Computed values

crystal & symmetry & system & functional & remark & result & experiment \\
\hline
AgNaCl$_{2}$ & P4/mmm & m/n superlattice, m = 1, n = 1 & PBEsol & - & mean electron mass 0.29 m_e & - \\
CaCl2-type CaBr$_{2}$ & Pnnm & - & MACE-MPA-0+D3(BJ) (machine-learned potential) & - & volume 32 Å³/atom & volume 32.74 Å³/atom (diffraction) \\
AlB$_{2}$N$_{3}$ & P3m1 & - & PBEsol & - & volume 7 Å³/atom & - \\
NiPtCo & Imm2 & - & LAK & doubtful: the average over energy may be far from the value at the Fermi level itself, and can even change the other way & density of states within about 0.4 eV of the Fermi level 0.729 states/eV per atom & - \\
B$_{2}$AsSb & R3m & - & LDA & - & energy of formation 0.2 eV/atom & - \\
NbTaCS & Imm2 & - & PBEsol & - & density of states within about 0.4 eV of the Fermi level 0.204 states/eV per atom & - \\
NbSiCSn & Pmn2$_{1}$ & - & PBEsol & - & density 6.779 g/cm³; mean distance to the nearest neighbour 2.198 Å; lattice constant a 3.127 Å; lattice constant b 9.115 Å; lattice constant c 4.326 Å; mean distance from Nb to its 8 nearest neighbours 2.963 Å & - \\
BiSbTe$_{3}$ & - & 2D sheet & PBEsol+D3(BJ) & doubtful: it includes the strain energy of another functional's geometry & energy of formation 0.0 eV/atom & - \\
B2CTe & - & sheet, two layers, turned 180°, B over Te & LDA & - & density of states within about 0.2 eV of the Fermi level 0.334 states/eV per atom & - \\
orthorhombic SiS$_{2}$ & - & - & MACE-MPA-0+D3(BJ) (machine-learned potential) & - & volume 24 Å³/atom & volume 24.96 Å³/atom (diffraction) \\
VAsBr & - & 2D sheet, two monolayers in the same orientation, arsenic above bromine & PBE+D3(BJ) & - & density of states within about 0.2 eV of the Fermi level 0.625 states/eV per atom; spin polarisation near the Fermi level -23.77 %; largest spin moment on one atom 0.779 μB; binding energy of the two layers 0.395 J/m² & - \\
MoVTeSSe2 & P3m1 & 1 + 1 superlattice & rev-vdW-DF2 & - & volume 21 Å³/atom & - \\
Ag3Au3InSn & P3m1 & 2 + 2 superlattice & PBEsol & doubtful: the average over energy may be far from the value at the Fermi level itself, and can even change the other way & density of states within about 0.4 eV of the Fermi level 0.301 states/eV per atom & - \\
BeBrCl & Pban & m/n superlattice, m = 2, n = 2 & PET-OMat-S+D3(BJ) (machine-learned potential) & - & volume 24 Å³/atom & - \\
MoS$_{2}$ & - & 2D sheet & rev-vdW-DF2 & - & electron affinity 4.4 eV & - \\
MoSe$_{2}$ & - & 2D sheet & MACE-MPA-0+D3(BJ) (machine-learned potential) & - & energy of formation -0.6 eV/atom & - \\
W$_{2}$NbTaS$_{4}$Se$_{4}$ & Pm & m/n superlattice, m = 1, n = 1 & r²SCAN+D3(BJ) & - & mean distance from Ta to its 6 nearest neighbours 2.510 Å; mean distance from Nb to its 6 nearest neighbours 2.515 Å & - \\
ordered In$_{0.5}$Ga$_{0.5}$Te & - & 2D sheet, bilayer, one layer rotated by 180°, Te directly above Ga & HSE06@PBE & doubtful & electron affinity 3.9 eV & - \\
LiAgTi$_{2}$ & P4mm & - & PBE & - & volume 17 Å³/atom & - \\
FePtPdNi & Pmmm & - & PBE & - & density of states within about 0.4 eV of the Fermi level 0.934 states/eV per atom; spin polarisation near the Fermi level -51.82 %; largest spin moment on one atom 3.223 μB & - \\
SnFe$_{3}$Mn$_{3}$Ge & P$\bar{6}$m2 & m/n superlattice, m = 1, n = 1 & LDA & - & density of states within about 0.4 eV of the Fermi level 1.056 states/eV per atom; spin polarisation near the Fermi level 10.33 %; largest spin moment on one atom 1.747 μB & - \\
HgCdSTe & P3m1 & - & PET-OMat-S (machine-learned potential) & - & volume 32 Å³/atom & - \\
GaInSeTe & - & 2D sheet & PBE+D3(BJ) & - & computed smallest direct gap 1.769 eV & - \\
HfNbCN & R3m & 2 + 2 superlattice & PBEsol & - & density of states within about 0.4 eV of the Fermi level 0.311 states/eV per atom & - \\